{"formula": "Sn₃CuHf₅", "sg": "P6₃/mcm", "case": "(0001) face", "xc": "r2SCAN meta-GGA", "surface formation energy [J/m²]": 1.65}
{"formula": "stannite CdAg₂GeSe₄", "xc": "r²SCAN+rVV10", "bulk elastic modulus [GPa]": 55}
{"formula": "NbAg₃Te₄", "sg": "P4̄3m", "xc": "r²SCAN+rVV10", "magnetic moment [Bohr magnetons per atom]": 0.00}
{"formula": "Sr2Cu2CoO2S2", "sg": "I4/mmm", "xc": "HSEsol", "calculated minimum direct energy gap [eV]": 2.67, "volumetric mass density [g/cm3]": 5.59, "energy relative to competing phases [meV per atom]": 2}
{"formula": "SnHgLi₂Te₄", "sg": "I4̄2m", "case": "(001) face", "xc": "r2SCAN meta-GGA", "surface formation energy [J/m²]": 0.29}
{"formula": "MnWO4", "sg": "P2/c", "xc": "r²SCAN+U+rVV10", "rigidity modulus [GPa]": 58, "modulus of elasticity in tension [GPa]": 153}
{"formula": "In₃LaS₆", "sg": "P2₁/m", "xc": "r2SCAN meta-GGA", "first-stage gravimetric sulfur release capacity [%]": 3.2}
{"formula": "tetragonal InTe", "sg": "I4/mcm", "xc": "r²SCAN+rVV10", "bulk elastic modulus [GPa]": 26, "experiment": "bulk modulus 28.7 GPa (high-pressure diffraction)"}
{"formula": "RbBaI3", "sg": "R-3", "xc": "diffusion Monte Carlo on cohesion (with LDA's fixed nodes, against r²SCAN)", "diffusion Monte Carlo correction to the cohesive energy [eV per atom]": 0.11}
{"formula": "(CH₆N₃)(C₃H₂O₅N₅)·H₂O", "sg": "P1̄", "xc": "r²SCAN+rVV10", "ΔH_f [eV per atom]": -0.39}
{"formula": "FeLa₂LiO₆", "sg": "R3̄", "case": "(101̄1) face", "xc": "r2SCAN meta-GGA", "surface formation energy [J/m²]": 1.11}
{"formula": "Al₂Zn₃Te₆", "sg": "R3", "case": "(022̄1) face", "xc": "r2SCAN meta-GGA", "surface formation energy [J/m²]": 0.41}